First-principles data

- Ba2YAgO4 (P4/mmm), at 10 GPa: PET-OMat-S (machine-learned potential) V/N 18.6 Å^3/atom
- In2LaPt (Cmcm): PET-MAD-S 1.6 (machine-learned potential) formation enthalpy -0.90 eV atom⁻¹
- TaAu5 (P4/mmm): optB88-vdW formation enthalpy -0.06 eV atom⁻¹
- KBaHgBi (F-43m): TPSS V/N 37.4 Å^3/atom
- PtNiCuAl (Pmmm): PET-OMat-S (machine-learned potential) formation enthalpy -0.56 eV atom⁻¹
- NaZnAsO4 (I-4): MVS (remark: doubtful) hole effective mass (harmonic mean over directions) 3.118 m0
- CBrN (P4/nmm), pressurized to 1.5 GPa: r2SCAN+D3(BJ) (remark: without LO-TO splitting) top zone-centre optical mode 2247 cm^-1; vs measured: CBrN (Pmmn) at ambient pressure: highest zone-centre phonon = 2190 cm⁻¹ (polycrystal, 78 K, Raman)
- KRbU2O6 (Fm-3m), uniaxial strain ∥ [111]: +1%: DFT-PBEsol lowest photon energy hν with α ≥ 10 μm⁻¹ 3.116 eV, reflectance (589 nm) 17.39 %, RI at 589 nm 2.430, k at 589 nm 0.002, RI at 193 nm 1.813, k at 193 nm 1.177
- LiH4PCO3 (P21/c), uniaxial strain ∥ [010]: -2.4%: r2SCAN+D3(BJ)-ATM (remark: doubtful) hole effective mass (harmonic mean over directions) 4.599 m0
- SnGe4SiN8 (Pm), +3.6% shear strain between [100] and [010]: DFT-PBEsol energy relative to the unstrained structure 2.593 meV/atom, shear stress τ 1.766 GPa
- C2H7N3O2 (P-1), pressurized to 3 GPa: HISS calculated lowest direct bandgap 5.525 eV
- MgZrPd2 (Cmmm), ε_biax = +4.5% in the (100) plane, all other strains zero: DFT (LDA) calculated band gap 0.00 eV
- Ta3C4 (Immm): BEEF-vdW (remark: doubtful: the cell's symmetry or starting geometry may have kept it from a lower structure) N(E) within ~0.2 eV of E_F 0.391 states/eV per atom
- Ru3NiAl6 (Amm2): DFT (r2SCAN) N(E) within ~0.2 eV of E_F 0.353 states/eV per atom
- Y4SiO8 (C2/m), pressurized to 1.5 GPa: SevenNet-l3i5 (machine-learned potential) V/N 13.9 Å^3/atom
- Hf3Nb3Pt2 (Pmm2), cell parameters taken from Ta3Nb3Pt2: DFT (r2SCAN) average nearest-neighbor distance 2.644 Å, ⟨d⟩ from the Hf site to its 14 NNs 3.003 Å
- Li2HPSe4 (P1): DFT-PBEsol hole effective mass (harmonic mean over directions) 1.173 m0
- Ba2YFe3O8 (P4/mmm), -2.25% biaxial strain parallel to (100): DFT (r2SCAN) net magnetization 1.03 μB per atom
- ordered Ba0.75Sr0.25Mg (P4/mmm): SevenNet-l3i5 (machine-learned potential) G_Hill 8.09 GPa, E_VRH 20.75 GPa, elastic constant C11 20.94 GPa, elastic constant C12 12.96 GPa, elastic constant C13 13.51 GPa, elastic constant C33 21.20 GPa
- In2Al2BP5 (Cm), +1.2% biaxial strain in the (010) plane: DFT-PBEsol V/N 20.4 Å^3/atom
- Mn3IrRhS8 (Cm), pressurized to 4 GPa: DFT-PBEsol N(E) within ~0.4 eV of E_F 0.497 states/eV per atom, spin polarisation of the electronic states near the Fermi level -7.70 %, largest on-site spin moment 3.734 μB
- Cs2Hg2Br2I3Cl (Pm), -0.8% uniaxial strain along [001]: DFT-PBEsol energy relative to the unstrained structure 0.068 meV/atom, uniaxial stress σ (positive in tension) -0.031 GPa
- Hf2ReCo3 (P63/mmc): DFT (r2SCAN) (remark: doubtful: a missing or small moment may come from starting with too little spin, or none) formation enthalpy -0.28 eV atom⁻¹
- VTaMnGe (F-43m): DFT (r2SCAN) calculated band gap 0.00 eV
- sodium manganese dioxide (P2/c), uniaxial strain ∥ [001]: +1.5%: AM05 largest on-site spin moment 3.465 μB; vs measured: unstrained NaMnO2 (C2/m): ordered moment = 2.92 μB (for Mn)
- Ta2Nb2MoP5 (P-6m2), P-6m2 order with 13% unlike pairs: PET-OMAD-S (machine-learned potential) V/N 15.2 Å^3/atom
- bismuth bromide (R-3): MACE-MPA-0+D3(BJ) (machine-learned potential) bulk modulus B_0 11 GPa
- Ba9Te2SeC9 (P-62m): SevenNet-l3i5 (machine-learned potential) V/N 29.0 Å^3/atom
- Cu2MoO4 (Fd-3m): LC-ωPBE calculated band gap 7.52 eV
- Cu4Ag2Al9 (C2/m), -0.75% uniaxial strain along [010]: CHGNet 0.3.0 (machine-learned potential) energy relative to the unstrained structure 0.180 meV/atom, uniaxial stress σ (positive in tension) -0.531 GPa
- CdSbO2F (P21/m), +1% uniaxial strain along [010]: HSE06+D3 calculated lowest direct bandgap 3.199 eV, hole effective mass (harmonic mean over directions) 0.830 m0, energy relative to the unstrained structure 0.514 meV/atom, uniaxial stress σ (positive in tension) 1.011 GPa
- Ba2ScAl3O8 (P3): hybrid DFT (HSE06) formation enthalpy -3.19 eV atom⁻¹